First-principles data

1. Zr$_{2}$PbCaO$_{6}$ [P4/mmm, tetragonal]: PW91 calculated smallest direct gap 2.817 eV
2. MgI$_{2}$ [R-3m, rhombohedral]: revPBE+D3 volume 34.8 Å³/atom; vs experiment: MgI2 (P-3m1): volume 34.18 Å³/atom (150 K, diffraction)
3. SnZnO$_{2}$ [P4mm, tetragonal]: LDA+U hole mass (harmonic mean over directions) 1.232 m_e
4. LaYGeI2 [R3m], +3% biaxial strain in the (0001) plane: DFT (LDA) volume 34.1 Å³/atom